PET-OMat-S (machine-learned potential) predicts that Co$_2$Cu$_2$InAl (P$\bar{6}$m2, No. 187) has a bulk modulus B$_0$ of 125 GPa. DFT (PBE) gives eta-Cu$_2$In (P6$_3$/mmc, No. 194) an E$_f$ of 0.06 eV per atom. Experiment gives Cu2In (P63/mmc) a formation enthalpy of -24 kJ/mol (η). SevenNet-l3i5 (machine-learned potential) gives Co$_6$PtNi (P$\bar{6}$m2, No. 187) an E$_f$ of -0.02 eV per atom. SevenNet-l3i5 (machine-learned potential) gives ZnHf$_2$O$_5$ (Cmcm, No. 63) a lowest optical phonon frequency at Γ (imaginary shown as negative) of 30.88 1/cm. GFN1-xTB (tight binding) predicts that Ga$_5$B$_2$N$_7$ (R3m, No. 160) has a second-order elastic constant C$_{11}$ of 105.8 GPa, a second-order elastic constant C$_{12}$ of 202.2 GPa, a second-order elastic constant C$_{13}$ of 92.38 GPa, a second-order elastic constant C$_{33}$ of 312.4 GPa and a second-order elastic constant C$_{44}$ of 66.24 GPa. DFT (PBEsol) gives BeCd$_3$S$_2$Se$_2$ (P3m1, No. 156) a second-order elastic constant C$_{13}$ of 44.80 GPa, a second-order elastic constant C$_{33}$ of 123.4 GPa, a second-order elastic constant C$_{44}$ of 15.12 GPa, a Hill-averaged Poisson ratio of 0.363, a v$_L$ (polycrystal) of 4.098 km s⁻¹ and a polycrystalline shear wave velocity of 1.901 km s⁻¹. WC gives cubic rhenium trioxide (Pm$\bar{3}$m, No. 221) (+0.5% equibiaxial strain in (110)) (remark: doubtful) an electronic density of states near the Fermi level (within about 0.2 eV) of 0.219 states/eV per atom. DFT (PBE) predicts that LaMgBiSb (P4/nmm, No. 129) has a lowest optical phonon frequency at Γ (imaginary shown as negative) of 48.46 1/cm. SevenNet-l3i5 (machine-learned potential) gives CoAl$_3$ (Pm$\bar{3}$m, No. 221) a bulk modulus B$_0$ of 128 GPa. HSE06@PBE predicts that a two-dimensional (2D) nanosheet of molybdenum diselenide has a calculated band gap of 1.90 eV. DFT-LDA predicts that In$_3$Ga$_2$P$_5$ (R3m, No. 160) (-3% equibiaxial strain in (0001)) has a directional harmonic mean hole mass ⟨1/m$_h$*⟩⁻¹ of 0.164 m_e, a strain energy of 21.39 meV per atom and a mean in-plane stress (negative in compression) of -5.218 GPa. DFT (PBEsol) predicts that Ca$_2$ZrSnO$_6$ (Pmm2, No. 25) has an effective mass of electrons of 0.41 m_e. Stillinger-Weber (force field) predicts that CdZnS$_2$ (P$\bar{4}$m2, No. 115) (-4.5% axial strain in the [100] direction) has a lowest optical phonon frequency at Γ (imaginary shown as negative) of 130.2 1/cm. MACE-MPA-0 (machine-learned potential) predicts that bcc Fe (Im-3m) has an average volume per atom of 11.9 Å3/atom. Measurements on Fe (Im-3m) find a volume of 11.77 Å³/atom (300 K, diffraction). SevenNet-0 (machine-learned potential) gives zirconium monogermanide (Fm$\bar{3}$m, No. 225) a bulk modulus B$_0$ of 107 GPa. r2SCAN+rVV10 gives Ta$_2$WMoSe$_8$ (Pmm2, No. 25) (+3.6% equibiaxial strain in (010)) an average volume per atom of 22.8 Å3/atom. r2SCAN meta-GGA predicts that ThCoAl$_4$ (Cmcm, No. 63) has an electronic density of states near the Fermi level (within about 0.4 eV) of 0.383 states/eV per atom. DFT (PBE) predicts that Hf$_3$Mn$_2$Ga$_3$ (P6$_3$/mcm, No. 193) has an average volume per atom of 16.9 Å3/atom. r2SCAN meta-GGA gives Li$_{12}$Mn$_4$SO$_{11}$ (Amm2, No. 38) (remark: not the ground state; doubtful) a directional harmonic mean hole mass ⟨1/m$_h$*⟩⁻¹ of 1.692 m_e. r2SCAN meta-GGA predicts that a two-dimensional (2D) nanosheet of In$_4$Se$_3$S (+0.8% equibiaxial in-plane strain) (remark: doubtful) has a directional harmonic mean hole mass ⟨1/m$_h$*⟩⁻¹ of 5.064 m_e. DFT (PBEsol) gives In3NAsSb (P3m1) (+0.8% biaxial strain in the (0001) plane) a calculated band gap of 0.00 eV. TASK predicts that delafossite YCuO2 (R-3m) (-0.5% uniaxial strain along [0001]) has a calculated band gap of 3.44 eV. As measured, unstrained YCuO2 (phase not stated) has an optical gap of 3.5 eV. MACE-MPA-0 (machine-learned potential) predicts that TaNb$_3$O$_8$ (C2/m, No. 12) has an average volume per atom of 12.2 Å3/atom. DFT (PBEsol) gives CsRbSnF$_6$ (P3m1, No. 156) a D$_{calc}$ of 4.600 g/cm³, an avg. NN distance r$_{NN}$ of 2.218 Å, a cell parameter a of 6.182 Å, a c of 4.920 Å and a ⟨d⟩ from the Sn site to its 6 NNs of 1.988 Å. PW91 gives Rb4KNaAu2O2 (P4/mmm) a calculated band gap of 0.41 eV. DFT (PBEsol) predicts that AgSi$_3$ (P$\bar{6}$m2, No. 187) has an average volume per atom of 15.1 Å3/atom. DFT (PBEsol) gives TiGeSi$_2$N$_4$O$_2$ (P1, No. 1) (+1.2% axial strain in the [010] direction) a maximum distance from O to its first-shell neighbors of 1.801 Å and an average strain perpendicular to the loading direction of -0.378 %. Stillinger-Weber (force field) gives zinc-blende ZnS an isotropic shear modulus μ (Hill approximation) of 21.84 GPa, an E$_{Hill}$ of 59.98 GPa, a second-order elastic constant C$_{11}$ of 104.5 GPa, a second-order elastic constant C$_{12}$ of 66.15 GPa, a second-order elastic constant C$_{44}$ of 23.80 GPa and a Hill-averaged Poisson ratio of 0.373. In experiments on ZnS (F-43m), the shear modulus is 33 GPa (cubic, polycrystal, 293 K), the Young's modulus is 75 GPa (zincblende), the C11 is 99.8 GPa (cubic (-43m), single crystal), the C12 is 65.3 GPa (single crystal, 300 K), the C44 is 46.3 GPa (zinc blende) and the Poisson's ratio is 0.29 (sphalerite, CVD material). optB88-vdW predicts that Tl2As2TiS6 (P-3) has an average volume per atom of 25.3 Å3/atom. DFT (PBE) predicts that CsCl-type RuSi (Pm-3m) (-1% biaxial strain in the (001) plane) has an electronic density of states near the Fermi level (within about 0.2 eV) of 0.115 states/eV per atom. PBE+D3(BJ) gives HfSnP$_2$I$_2$ (Pm, No. 6) (-3% (100) biaxial strain, out-of-plane dimension fixed) an avg. NN distance r$_{NN}$ of 2.660 Å, a shortest P–X distance (X in the first shell) of 2.531 Å and a maximum distance from P to its first-shell neighbors of 2.614 Å. r2SCAN meta-GGA predicts that SnCdSi$_2$O$_6$ (C2/c, No. 15) has an effective mass of electrons of 1.67 m_e.